{"compound": "MnFe5O8", "space_group": "C2/m", "method": "r2SCAN+U", "enthalpy of formation [eV per atom]": -1.73}
{"compound": "Ac2PdTe4", "space_group": "P4/mmm", "method": "r2SCAN+rVV10", "enthalpy of formation [eV per atom]": -1.37}
{"compound": "oxyapatite (Ca10O(PO4)6)", "method": "r2SCAN meta-GGA", "enthalpy of formation [eV per atom]": -3.14}
{"compound": "LiMgFeF6", "space_group": "P-31c", "method": "r2SCAN meta-GGA", "max. atomic moment [Bohr magnetons]": 4.07, "volume magnetization μ0M [T]": 0.00, "magnetic energy difference ΔE = E_other − EFM (lowest-energy other order) [meV per magnetic atom]": -2.8}
{"compound": "Y2MoO6", "space_group": "C2/m", "method": "r2SCAN meta-GGA", "V/N [Å^3/atom]": 13.0, "experiment": "Y2MoO6 (C2/c): volume 12.70 Å³/atom (diffraction)"}
{"compound": "CsBiP2S6", "space_group": "P21", "method": "DD-r2SCANH with spin-orbit coupling", "Eg^dir − Eg (DD-r2SCANH) [eV]": 0.07}
{"compound": "RbNaMoO4", "space_group": "P3", "method": "r2SCAN meta-GGA", "D_calc [g/cm3]": 3.68, "decomposition energy (negative if stable) [meV per atom]": 17, "cohesive energy [eV per atom]": 4.93}
{"compound": "KCoNiAs2", "space_group": "I-4m2", "method": "r2SCAN meta-GGA", "D_calc [g/cm3]": 5.15, "cohesive energy [eV per atom]": 3.60, "Fermi-level density of states [per eV per atom]": 0.56}
{"compound": "Ho3Pd3GaGe2", "space_group": "P-62m", "method": "GGA-PBE", "D_calc [g/cm3]": 9.84, "decomposition energy (negative if stable) [meV per atom]": 6, "Fermi-level density of states [per eV per atom]": 0.53}
{"compound": "CsLuHf2O6", "space_group": "P-3m1", "method": "HSEsol", "calculated smallest direct band-gap energy Eg,dir [eV]": 4.31, "calculated band gap with SOC [eV]": 4.12, "D_calc [g/cm3]": 9.41, "decomposition energy (negative if stable) [meV per atom]": 121}
{"compound": "VTcCl6", "space_group": "P312", "method": "r2SCAN+U", "D_calc [g/cm3]": 3.05, "decomposition energy (negative if stable) [meV per atom]": -40}
{"compound": "ZnWMoO7", "space_group": "P21/m", "method": "r2SCAN meta-GGA", "V/N [Å^3/atom]": 12.0}
{"compound": "Sc2Ni3Ge", "space_group": "P63/mmc", "method": "r2SCAN meta-GGA", "enthalpy of formation [eV per atom]": -0.66}
{"compound": "Mn2Al2O7", "space_group": "C2/m", "method": "r2SCAN+U", "modulus of elasticity in shear [GPa]": 81, "E [GPa]": 200}
{"compound": "Cs3NiO2(O2)2", "space_group": "P-1", "method": "r2SCAN+U", "V/N [Å^3/atom]": 22.9}
{"compound": "Na2Pd3H9", "space_group": "P-3m1", "method": "r2SCAN meta-GGA", "QTAIM atomic charge q(H) [e]": -0.22}